First-principles data

## AlB2-type MgB2 (P6/mmm), +3% uniaxial strain along [11-20]
mBEEF results
mean atomic volume: 9.7 Å^3/atom
experiment: unstrained MgB2 (P6/mmm): volume = 9.68 Å³/atom (diffraction)

## NbGa intermetallic (Cmcm)
PET-OMAD-S (machine-learned potential) results
minimum optical phonon frequency ω_min at the Γ point (imaginary modes negative): 91.86 cm^-1